Calculations on Al2Co (P-3m1) (at 8 GPa) with PBEsol yield a cell volume per atom of 13 Å^3/atom.
Calculations on matlockite (PbFCl) (P4/nmm) with SevenNet-l3i5 (machine-learned potential) yield a cell volume per atom of 21 Å^3/atom. In experiments on PbFCl (P4/nmm), the volume is 20.40 Å³/atom (diffraction).